Computed values

- lisitsynite (KBSi2O6), P = 1.5 GPa: r²SCAN longest K–X distance (X = first-shell neighbor) 2.645 Å, relative volume change -2.318 %
- monoclinic Hg2CdTe3 (C2): GGA-PBEsol E_form -0.18 eV/atom
- rhombohedral Ge3Si3N8 (R3), uniaxially strained by +1% along [0001], zero transverse strain: GGA-PBE (remark: doubtful) reciprocal of the direction-averaged inverse hole effective mass 1.374 m0
- monoclinic GaAgCd4O6 (P2/m): GGA-PBEsol volume 12.5 Å^3/atom
- trigonal zirconium(III) chloride (P-31m): TPSS DOS at EF 0.877 states/eV per atom
- trigonal SnSi4C3Ge2 (P3m1), P = 10 GPa: GFN1-xTB (tight binding) volume 14.9 Å^3/atom
- spinel MgGa2O4 (Fd-3m): GGA-PBEsol (remark: doubtful) reciprocal of the direction-averaged inverse hole effective mass 1.423 m0
- orthorhombic SnHfO4 (Cmmm), under biaxial strain of +3% in the (001) plane: GGA-PBE E_strain 20.76 meV per atom, mean in-plane normal stress in the tension-positive convention 8.595 GPa
- orthorhombic scandium sesquiselenide (Pnma): GGA-PBE calculated band-gap energy 0.24 eV [lab value: Sc2Se3 (Fddd): band gap = 2.13 eV]
- 1T-PtSe2 (P-3m1): vdW-DF-C09 lowest optical phonon frequency at Γ (imaginary shown as negative) 166.6 cm⁻¹
- tetragonal SnHfPb2O6 (P4mm): r²SCAN0 calculated smallest direct gap 4.838 eV
- hexagonal boron nitride (P63/mmc), under biaxial strain of +0.5% in the (0001) plane: GLLB-SC (remark: doubtful) reciprocal of the direction-averaged inverse hole effective mass 1.457 m0
- rhombohedral ZnMnTe2 (R-3m), uniaxial strain ε = +0.8% along [0001]: GGA-PBE DOS within ~0.2 eV of EF 0.494 states/eV per atom, mean magnitude of the group velocity on the Fermi surface 4.990 10⁵ m/s, spin polarisation of the electronic states near the Fermi level 0.26 %, maximum local spin moment 3.674 Bohr magnetons
- rhombohedral In2PCl (R-3m): PET-OMat-S (machine-learned potential) (remark: without LO-TO splitting) top zone-centre optical mode 214 cm⁻¹
- monoclinic Ni3GeSi2 (P21/m), under biaxial strain of -1% in the (001) plane: GGA-PBEsol longest Ge–X distance (X = first-shell neighbor) 2.709 Å, strain component in the direction normal to (001) 1.062 %
- hexagonal AlTa4C3 (P63/mmc), under biaxial strain of -1.2% in the (0001) plane: r²SCAN a 3.087 Å, c-axis length 24.37 Å, crystallographic density Dx 12.99 g/cm^3, average distance from each atom to its closest neighbor 2.266 Å, minimum first-shell distance around Ta 2.156 Å, longest Ta–X distance (X = first-shell neighbor) 2.231 Å [lab value: unstrained AlTa4C3 (MAX phase, P63/mmc): a = 3.08, c = 23.7 Å; unstrained AlTa4C3 (α (413 MAX phase), P63/mmc): density = 12.9 g/cm³ (theoretical density from lattice parameters)]
- Al4HfZrC5 (R3m), +0.75% biaxial strain in the (0001) plane: r²SCAN strain component in the direction normal to (0001) -0.291 %
- tetragonal Hf2CaBaO6 (P4/mmm): GGA-PBE (remark: doubtful) reciprocal of the direction-averaged inverse hole effective mass 1.261 m0
- cubic CoTiLa2O6 (Fm-3m): GGA-PBEsol (remark: doubtful) volume 11.4 Å^3/atom
- trigonal AlBN2 (P-3m1), P = 3 GPa: HSE06@PBE calculated smallest direct gap 3.141 eV
- monoclinic titanium orthosilicate (P2), (100) biaxial strain, ε∥ = +3%, ε⊥ = 0: B3LYP calculated smallest direct gap 5.768 eV
- cubic elemental magnesium (Fm-3m): GGA-PBEsol volume 22.6 Å^3/atom [lab value: Mg (P63/mmc): volume = 23.79 Å³/atom (diffraction)]
- orthorhombic MnVZr (Imma): GGA-PBEsol DOS within ~0.2 eV of EF 0.834 states/eV per atom
- gold: DFT-LDA DOS within ~0.2 eV of EF 0.285 states/eV per atom, mean magnitude of the group velocity on the Fermi surface 13.32 10⁵ m/s